DFT results

Formula, Symmetry, Case, Functional, Result, observed
Sc3In3Al2N8, C2, "Cd substituting for Sc (site 3 of 3), 1 in 6", r2SCAN meta-GGA, cell length a 6.411 angstrom; lattice parameter b 12.90 angstrom; unit cell dimension c 5.445 angstrom; mean dopant-site bond length (CN = 6) 2.321 angstrom; ΔV_atom/V_atom 1.322 %, -
VSi2, "I4/mmm, #139", "Ge substituting for Si (Ge(Si)), substitution level 1/18", r2SCAN meta-GGA, cell length a 3.127 angstrom; unit cell dimension c 7.766 angstrom; mean dopant-site bond length (CN = 10) 2.591 angstrom; ΔV_atom/V_atom 0.820 %, -
ZnFePO5, "P-1, #2", -, DFT (PBEsol), cell length a 5.455 angstrom; lattice parameter b 5.459 angstrom; unit cell dimension c 6.888 angstrom, -
rutile (TiO2), -, -, HSE06 hybrid DFT, cell length a 4.583 angstrom; unit cell dimension c 2.947 angstrom; density ρ 4.284 g cm⁻³; average distance from each atom to its closest neighbor 1.941 angstrom; average distance from Ti to its 6 nearest neighbors 1.953 angstrom, "a = 4.594 Å (rutile), density = 4.26 g/cm³ (rutile, white pigment)"
CsPdCl3, "Ibam, #72", "Cu substituting for Pd (Cu(Pd)), substitution level 1/8", DFT (PBEsol), cell length a 10.43 angstrom; lattice parameter b 13.56 angstrom; unit cell dimension c 8.755 angstrom; mean dopant-site bond length (CN = 4) 2.243 angstrom; ΔV_atom/V_atom -0.279 %, -
MnGaGe, "P4/nmm, #129", "Ni substituting for Ge (Ni(Ge)), substitution level 1/8", DFT (PBEsol), cell length a 3.834 angstrom; unit cell dimension c 5.827 angstrom; mean dopant-site bond length (CN = 9) 2.486 angstrom; ΔV_atom/V_atom -1.008 %, -
Hf4SbAs2P, "P-6m2, #187", "Ga substituting for Sb (Ga(Sb)), substitution level 1/4", r2SCAN meta-GGA, cell length a 3.798 angstrom; unit cell dimension c 12.89 angstrom; mean dopant-site bond length (CN = 6) 2.789 angstrom; ΔV_atom/V_atom -0.733 %, -
Ga4SnSb2Te, "I-42m, #121", -, r2SCAN meta-GGA, cell length a 6.170 angstrom; unit cell dimension c 12.36 angstrom, -
LaAu5Ga2Sn, "P4/mmm, #123", -, r2SCAN meta-GGA, cell length a 4.544 angstrom; unit cell dimension c 8.791 angstrom, -
Sn4SSe7, "Cm, #8", -, r²SCAN+D3(BJ), cell length a 14.05 angstrom; lattice parameter b 3.808 angstrom; unit cell dimension c 13.17 angstrom; density ρ 5.656 g cm⁻³; average distance from each atom to its closest neighbor 2.673 angstrom; β (conventional cell) 118.0 deg, -
Al4CO4, "Cmc21, #36", "Co substituting for Al (Co(Al)) (site 3 of 3), substitution level 1/16", HSE06 hybrid DFT, cell length a 5.735 angstrom; lattice parameter b 8.571 angstrom; unit cell dimension c 9.131 angstrom; mean dopant-site bond length (CN = 4) 1.928 angstrom; ΔV_atom/V_atom 0.612 %, -
Cu3Ge, "Pm-3m, #221", -, r2SCAN meta-GGA, cell length a 3.673 angstrom; density ρ 8.819 g cm⁻³; average distance from each atom to its closest neighbor 2.598 angstrom; minimum distance between any two atoms 2.598 angstrom, -
wurtzite-stannite MgCu2SiS4, -, "Se substituting for Si (Se(Si)), substitution level 1/4", r2SCAN meta-GGA, cell length a 7.577 angstrom; lattice parameter b 6.488 angstrom; unit cell dimension c 6.221 angstrom; mean dopant-site bond length (CN = 4) 2.447 angstrom; ΔV_atom/V_atom 2.581 %, -
H-phase Ti2AlC, -, "Sc substituting for Ti (Sc(Ti)), 6.25% Sc-doped", r2SCAN meta-GGA, cell length a 3.068 angstrom; unit cell dimension c 13.79 angstrom; mean dopant-site bond length (CN = 3) 2.230 angstrom; ΔV_atom/V_atom 1.417 %, -
MoSCl3, "P-1, #2", "P substituting for S (P(S)), substitution level 1/8", r²SCAN+D3(BJ), cell length a 6.413 angstrom; lattice parameter b 8.774 angstrom; unit cell dimension c 9.595 angstrom; average nearest-neighbor distance at the doped site 2.066 angstrom; ΔV_atom/V_atom 0.559 %, -
MgRh4In3, I4/mmm, "Tl substituting for In (site 1 of 2), 16.7% Tl", r2SCAN meta-GGA, cell length a 4.502 angstrom; unit cell dimension c 12.75 angstrom; mean dopant-site bond length (CN = 8) 2.777 angstrom; ΔV_atom/V_atom 0.908 %, -